Computed values

ordered CdSe<sub>0.5</sub>Te<sub>0.5</sub> [#160] / MACE-MPA-0+D3(BJ) (machine-learned potential) / volume per atom: 31.9 Å3/atom
ordered Ta<sub>0.5</sub>Nb<sub>0.5</sub>P [#44], uniaxially strained by +4.5% along [010] / DFT (LDA) / volume per atom: 15.5 Å3/atom
ordered InSb<sub>0.5</sub>As<sub>0.5</sub> [#115] / DFT (PBEsol) / volume per atom: 31.4 Å3/atom
CaTiO3 [Cmcm] / rigid-ion Morse (force field) / volume per atom: 11.3 Å3/atom [experimental value: CaTiO3 (Pnma): volume = 11.18 Å³/atom (298 K, diffraction)]
Li<sub>2</sub>PbHfSe<sub>4</sub> [#25] / DFT (PBEsol) / volume per atom: 22.8 Å3/atom
Ti<sub>2</sub>RuNiSi<sub>2</sub> [#11] / PET-OMat-S (machine-learned potential) / volume per atom: 13.9 Å3/atom
TaGe [#119] / DFT (PBE) / volume per atom: 18.2 Å3/atom
InBSb<sub>2</sub> [#160] / DFT (PBE) / volume per atom: 26.8 Å3/atom
CdSnS<sub>2</sub> [#160], uniaxially strained by -1.5% along [1-100] / PBE+D3(BJ) / volume per atom: 26.8 Å3/atom
SrCuN [#194] / DFT (PBE) / volume per atom: 15.7 Å3/atom [experimental value: SrCuN (Pnma): volume = 17.92 Å³/atom (diffraction)]
Ni<sub>3</sub>Sn<sub>3</sub>Sb [#8], (100) in-plane biaxial strain of +1.5% / vdW-DF-C09 / volume per atom: 18.2 Å3/atom
ordered W<sub>0.5</sub>Mo<sub>0.5</sub>S<sub>2</sub> [#6] / PBE+D3(BJ) / volume per atom: 17.6 Å3/atom
TiSiO<sub>4</sub> [#46] / MACE-MPA-0 (machine-learned potential) / volume per atom: 23.1 Å3/atom
CuGaS2 [R-3m] / DFT (r2SCAN) / volume per atom: 15.6 Å3/atom [experimental value: CuGaS2 (I-42d): volume = 18.72 Å³/atom (diffraction)]
V5MoN6 [P-6m2] / PET-OMat-S (machine-learned potential) / volume per atom: 8.9 Å3/atom
rosiaite (PbSb<sub>2</sub>O<sub>6</sub>), (10-10) in-plane biaxial strain of +2.4% / PET-OMat-S (machine-learned potential) / volume per atom: 15.8 Å3/atom [experimental value: unstrained PbSb2O6 (P-31m): volume = 14.49 Å³/atom (diffraction)]
NbTiO<sub>4</sub> [#14] / MACE-MPA-0 (machine-learned potential) / volume per atom: 11.6 Å3/atom
InTe [#140] / DFT (LDA) / volume per atom: 29.8 Å3/atom [experimental value: InTe (Fm-3m): volume = 29.22 Å³/atom (diffraction)]
In<sub>6</sub>PNAs<sub>4</sub> [#25], (001) in-plane biaxial strain of +1.2% / PET-OMat-S (machine-learned potential) / volume per atom: 26.7 Å3/atom
B2 AgF, (001) in-plane biaxial strain of +1% / DFT (LDA) / volume per atom: 12.5 Å3/atom [experimental value: unstrained AgF (Fm-3m): volume = 14.89 Å³/atom (diffraction)]
CdCo4O5 [I-4m2] / DFT (PBEsol) / volume per atom: 11.7 Å3/atom
ordered Sc<sub>0.5</sub>Al<sub>0.5</sub>N [#166] / DFT (LDA) / volume per atom: 9.5 Å3/atom
BiInGa2O6 [R-3], R-3 order with 100% unlike pairs / DFT (PBE) / volume per atom: 12.4 Å3/atom
ordered Si<sub>0.5</sub>Ge<sub>0.5</sub> [#186], (11-20) in-plane biaxial strain of -3% / DFT (PBEsol) / volume per atom: 20.5 Å3/atom